KLi2PS4 (space group #121) was studied in DD-RSH-CAM, where its theoretical energy by which the lowest direct gap exceeds the band gap with the DD-RSH-CAM functional equals 0.00 eV. Cs2Te2 (space group Immm) was studied in r2SCAN+rVV10, where its hot-electron energy loss rate due to polar optical phonons equals 0.571 eV/ps, its Fröhlich phonon emission time of a hot electron equals 6.9 fs, its hot-carrier effective mass for electrons equals 0.394 m_0 and its 1/ε_∞ − 1/ε_0 entering the cooling rate equals 0.0949. Within DFT-r2SCAN, Cr2GaO8Rb (space group #12) is found to have a total magnetic moment per atom of 0.0 μ_B/atom. La3Th (space group #139) was studied in r2SCAN+rVV10, where its volume per atom equals 34 Å³ per atom. ZnCN2 (zinc carbodiimide) (space group #119) was studied in DFT-r2SCAN, where its r2SCAN-calculated ε_inf equals 3.43. BiISr (space group #129) was studied in rev-vdW-DF2, where its ΔE_f equals -1.2 eV atom⁻¹. TlReO4 (thallous perrhenate) (space group #36) (spin-unpolarized) was studied in DFT-r2SCAN, where its ΔE_f equals -1.6 eV atom⁻¹. GeMg2Ni3 (space group #166) was studied in r2SCAN, for the best-conducting or the mean polarisation (remark: above a zero of ε1 at 4.20 eV that is too damped to count), where its energy of the lowest-lying plasmon mode for the most conducting or the mean polarization equals 17.07 eV. F2O5Ti3 (space group #119) was studied in vdW-DF3-opt2, where its total magnetic moment per atom equals 0.0 μ_B/atom. Within G0W0 with spin-orbit coupling, MoO2Br2 (molybdenum dioxydibromide) (space group #9) is found to have a theoretical energy band gap of 2.7 eV. Within DFT-r2SCAN, CaIr2B2 (space group Fddd) is found to have a volume per atom of 15 Å³ per atom. Experiment gives it a volume of 14.59 Å³/atom (diffraction). BiS2Ta (space group #194) was studied in DFT-r2SCAN, where its D_calc equals 8.67 g cm⁻³, its energy relative to the most stable decomposition products equals 37 meV per atom, its crystal binding energy relative to isolated atoms equals 4.94 eV atom⁻¹ and its Fermi-level density of states equals 0.19 per eV per atom. Within DFT-r2SCAN, Y10Ge6C (space group P-31m) is found to have a volume per atom of 24 Å³ per atom. LiMo2B6 (space group P6/mmm) was studied in DFT-r2SCAN, where its theoretical energy band gap equals 0.0 eV. H2K2S3Sn (space group #1) was studied in r2SCAN+rVV10, where its ΔE_f equals -0.8 eV atom⁻¹. Within DFT-HSE06, Sb4Sr3Zn3 (space group #220) is found to have a theoretical min. direct gap of 0.89 eV and a theoretical band gap including spin-orbit coupling of 0.69 eV.